DFT results

At the DFT-PBEsol level, LiTaO3 in R-3c shows an average volume per atom of 10.6 Å^3/atom. Measurements on LiTaO3 (R3c) find a volume of 10.56 Å³/atom (diffraction).
At the HSE06+D3 level, ZrTiSe2S2 in P2/m (-0.75% biaxial strain in the (100) plane) shows an average volume per atom of 22.5 Å^3/atom.
According to optB86b-vdW, Ni3Fe in I4/mmm, tetragonal has an average volume per atom of 10.8 Å^3/atom. In experiments on Ni3Fe (Pm-3m), the volume is 11.14 Å³/atom (diffraction).
According to PET-OMat-S (machine-learned potential), LaYMn4Si4 in Cmmm, orthorhombic has an average volume per atom of 16.3 Å^3/atom.
According to DFT (LDA), Pt5CuP in P4/mmm, tetragonal has an average volume per atom of 14.4 Å^3/atom.
At the DFT-PBEsol level, K2SrNb2O7 in I4/mmm shows an average volume per atom of 14.2 Å^3/atom.
According to MACE-MPA-0 (machine-learned potential), Pt2NiCu2Al5 in Cm, monoclinic has an average volume per atom of 14.7 Å^3/atom.
At the rev-vdW-DF2 level, Nb2SnMoSe8 in Pmm2, orthorhombic shows an average volume per atom of 22.7 Å^3/atom.
According to DFT-r2SCAN, Sr2Pd4ZnGe3 in P-4m2, tetragonal has an average volume per atom of 19.7 Å^3/atom.
At the PET-OMat-S (machine-learned potential) level, TiMo4Al in C2/m (+1.5% uniaxial strain along [001]) shows an average volume per atom of 15.8 Å^3/atom.
At the DFT (LDA) level, LiBi in Pm-3m, cubic shows an average volume per atom of 22.0 Å^3/atom.
At the EAM (force field) level, FeNi5 in P4/mmm (+2% biaxial strain in the (001) plane) shows an average volume per atom of 10.8 Å^3/atom.
At the DFT-PBEsol level, TaNbCo2Si4 in P-4m2, tetragonal shows an average volume per atom of 13.1 Å^3/atom.
According to DFT-PBEsol, CuAuInSn2 in P3m1, trigonal has an average volume per atom of 22.0 Å^3/atom.
According to DFT-PBEsol, CoCr2Se4 in C2/m (-1.5% biaxial strain in the (001) plane) has an average volume per atom of 16.7 Å^3/atom.
At the DFT-r2SCAN level, Au5Ag4Sn in P3m1, trigonal shows an average volume per atom of 20.3 Å^3/atom.